SrBe2N2 (I4/mcm): theory against experiment

Lattice constant a. In the lab it is 5.621 Å (diffraction). Calculations give 5.584 Å with HSE06 hybrid DFT, 5.601 Å with DFT (PBEsol) and 5.6 Å with r2SCAN meta-GGA.

Lattice constant c. Measurements give 7.551 Å (diffraction). Calculations give 7.581 Å with r2SCAN meta-GGA, 7.456 Å with DFT (PBEsol) and 7.556 Å with HSE06 hybrid DFT.

Volume. In the lab it is 11.93 Å³/atom (diffraction). Calculations give 11.65 Å³/atom with PET-OMAD-S (machine-learned potential), 12.05 Å³/atom with LAK, 11.69 Å³/atom with DFT (PBEsol), 11.78 Å³/atom with HSE06 hybrid DFT, 11.74 Å³/atom with r²SCAN+rVV10, 12.04 Å³/atom with DFT (PBE), 11.83 Å³/atom with AFQMC on the volume (with the RPA's size correction and r²SCAN's curve), 12.1 Å³/atom with SevenNet-0 (machine-learned potential), 11.97 Å³/atom with mBEEF, 11.36 Å³/atom with DFT-LDA, 11.85 Å³/atom with r2SCAN meta-GGA, 12.04 Å³/atom with PET-OMat-S (machine-learned potential), 11.65 Å³/atom with SG4 and 11.84 Å³/atom with the RPA on the volume (on PBEsol's orbitals).